DFT (PBEsol) run on NaPSeTe in P3m1, no. 156, in the unit cell of NaAsSeTe finished: calculated E_gap = 0.17 eV
DFT (PBE) run on Mo3Nb2VS12, ultrathin sheet, under an in-plane biaxial strain of +1.5% finished: calculated E_gap = 0.00 eV
HSE06@PBE run on ZnIn2O4 (zinc indate) in Pnma, no. 62, under 4.5 GPa finished: calculated E_gap = 2.22 eV
DFT-LDA run on SnGe9Si2 in P3m1, no. 156, +2.4% equibiaxial strain in (0001) finished: calculated E_gap = 0.00 eV
RPBE run on ordered Hf0.6Zr0.4S2, ultrathin sheet, uniaxially strained by +1.5% along a shortest lattice vector, transverse dimensions unchanged finished: calculated E_gap = 1.33 eV
WC run on Cd2SeTe in R3m, on the lattice of Hg2SeTe (remark: doubtful: the gap is so narrow that the bands may be crossed or inverted) finished: calculated E_gap = 0.02 eV
BLYP run on ordered Ga0.4Al0.6P0.4As0.6 in Cm, no. 8 finished: calculated E_gap = 1.20 eV
r2SCAN meta-GGA run on HfZrO4 in Pban finished: calculated E_gap = 4.80 eV
DFT (PBEsol) run on ordered RbCaAs0.5Sb0.5 in P4mm, no. 99, +1.5% equibiaxial strain in (001) finished: calculated E_gap = 1.40 eV
HSE06@PBE run on ordered Sn0.4Si0.6O2 in C2, no. 5, in the unit cell of Ge2Si3O10 finished: calculated E_gap = 5.31 eV
GW (G0W0 from LDA) run on rock-salt RbI in Fm-3m, at 1 GPa finished: calculated E_gap = 5.99 eV; vs experiment: RbI (Fm-3m) at ambient pressure: optical gap 5.7 eV (lowest absorption peak)
rSCAN run on Sn2CdSeTe2 in P3m1, no. 156 finished: calculated E_gap = 0.00 eV
r2SCAN meta-GGA run on TiWO4 in Cmmm, +2.4% biaxial strain in the (001) plane finished: calculated E_gap = 0.00 eV
GW (G0W0 from PBE) run on 2H-CuAlO2 in P63/mmc finished: calculated E_gap = 3.19 eV
HSEsol run on YAlN2 in C2/m, no. 12 finished: calculated E_gap = 1.40 eV
r2SCAN meta-GGA run on Ti3MoSi4 in Pmmm, -2.25% biaxial strain in the (010) plane finished: calculated E_gap = 0.00 eV
PW91 run on PbAu2ZrSe4 in Imm2, no. 44 finished: calculated E_gap = 0.00 eV
HSE06 hybrid DFT run on HfVN2 in P4/mmm finished: calculated E_gap = 0.00 eV
r²SCAN+rVV10 run on ordered Zr0.25Hf0.75Si in Pm, no. 6 finished: calculated E_gap = 0.00 eV
DFT (PBE) run on ordered Hf0.75Zr0.25S2 in P-42m, no. 111 finished: calculated E_gap = 0.91 eV
DFT (PBE) run on K2NaCl3 in I4/mmm, no. 139, -2% equibiaxial strain in (001) finished: calculated E_gap = 4.98 eV
DFT (PBE) run on RuNiSi4 in R-3m, no. 166, in the unit cell of RuIrSi4 finished: calculated E_gap = 0.00 eV
rev-vdW-DF2 run on TaMoS2Se2 in P3m1, no. 156, -1.5% equibiaxial strain in (0001) finished: calculated E_gap = 0.00 eV
r²SCAN+rVV10 run on Y3Sc4N7 in Cm, no. 8, -3% equibiaxial strain in (001) finished: calculated E_gap = 0.22 eV